## Nb3In (space group Pm-3n), -2% biaxial strain in the (001) plane
r2SCAN results
cell volume per atom: 18.3 A^3/atom
expt.: unstrained Nb3In (Pm-3n): volume 18.64 Å³/atom (diffraction)